| compound | symmetry | case | theory | V/N [Å^3/atom] | expt. |
|---|---|---|---|---|---|
| Ni3In | #221 | ferromagnetically ordered | PBEsol | 12.5 | - |
| MnPd2Al4 | R-3m | no spin | PBEsol | 14.6 | - |
| C12H10Cl2HgN2O4 | P-1 | -3% biaxial strain in the (001) plane | PET-OMat-S+D3(BJ) (machine-learned potential) | 10.8 | unstrained C12H10Cl2HgN2O4 (P-1): volume 11.63 Å³/atom (298 K, diffraction) |
| ScNiC2 | #129 | - | PBEsol | 10.0 | - |